Task: estimate the DFT (PBEsol) result for B2 UAs.
Answer: V/N 20.5 Å³/atom
In the lab, UAs (Fm-3m) shows a volume of 23.96 Å³/atom (diffraction).

Q: What does DFT (PBEsol) give for the (110) surface of AuAgCuIn3 (space group C2/m) (4.7 Å film) (remark: doubtful)?
A: The DOS within ~0.2 eV of EF is 0.421 states/eV per atom.

Task: estimate the optB88-vdW result for the (110) surface of LiBa2RuO6 (space group Fm-3m) (8.5 Å film).
Answer: computed band-gap energy 0.00 eV

Q: What does DFT-LDA give for a neutral Ge monovacancy (VGe) (site 4 of 4) in Ge3Si2 (space group I-4m2, tetragonal) (30-atom cell, Ge-rich) (remark: doubtful: it includes the strain energy of another functional's geometry)?
A: The ΔEf is 3.56 eV.

Task: estimate the DFT (PBEsol) result for Pd3Pt12V (space group P4/mmm, tetragonal).
Answer: DOS within ~0.4 eV of EF 1.341 states/eV per atom

Task: estimate the DFT (PBEsol) result for the Au3Pd4(010) surface (space group Immm, orthorhombic) (5.9 Å film).
Answer: DOS within ~0.2 eV of EF 1.321 states/eV per atom

Task: estimate the PET-OMat-S (machine-learned potential) result for La2MgN2 (space group I4/mmm, tetragonal).
Answer: elastic tensor component C44 56.48 GPa, Voigt-Reuss-Hill Poisson ratio ν_VRH 0.250, longitudinal wave speed cL in a polycrystal 5.123 km/s, transverse acoustic velocity vT in polycrystalline form 2.958 km/s and elastic Debye temperature θD 362.6 K

Q: What does MACE-MPA-0 (machine-learned potential) give for Sc2HfIn3 (space group P4/mmm)?
A: The elastic tensor component C44 is 60.43 GPa, the Voigt-Reuss-Hill Poisson ratio ν_VRH is 0.262, the longitudinal wave speed cL in a polycrystal is 4.193 km/s, the transverse acoustic velocity vT in polycrystalline form is 2.382 km/s and the elastic Debye temperature θD is 280.5 K.

Q: What does SOGGA11 give for an Al atom occupying a Zn lattice site (AlZn) in GaZnAg (space group I4mm, tetragonal) (1 in 9) (remark: doubtful: it includes the strain energy of another functional's geometry)?
A: The substitution energy is 0.02 eV.

Task: estimate the DFT-LDA result for a two-dimensional structure of MnSbTe (space group P3m1, trigonal) (3 layers).
Answer: DOS within ~0.2 eV of EF 0.608 states/eV per atom, near-EF spin polarization -4.07 % and highest spin magnetic moment among all atomic sites 2.909 Bohr magnetons

Q: What does HSE06 hybrid DFT give for a Pd atom occupying a Zn lattice site (PdZn) in BiZn2Y5 (space group I4/mcm, tetragonal) (1 in 8) (remark: doubtful: it includes the strain energy of another functional's geometry)?
A: The substitution energy is -1.38 eV.

Task: estimate the r2SCAN+SOC result for Si substituting for Sb in CaPtSb (space group Pnma) (1 in 8).
Answer: DOS within ~0.4 eV of EF 0.370 states/eV per atom

Q: What does r2SCAN meta-GGA give for the Ni3PtSi4(010) surface (space group P21/m, monoclinic) (6.8 Å film)?
A: The DOS within ~0.2 eV of EF is 0.408 states/eV per atom.

Task: estimate the r2SCAN meta-GGA result for the Sn2Hf6Ge(10-10) surface (space group P-62m, hexagonal) (6.5 Å film).
Answer: γ_surf 1.95 J/m²

Q: What does r2SCAN meta-GGA give for a neutral He interstitial defect (He_{i}) in InAg5Ca (space group I-4m2, tetragonal) (28-atom cell)?
A: The maximum change in position of a host atom is 0.580 angstrom.

Q: What does r2SCAN meta-GGA give for Ta substituting for Sc in Heusler ScPd2Sn (space group Fm-3m) (1 in 8)?
A: The DOS within ~0.4 eV of EF is 0.430 states/eV per atom.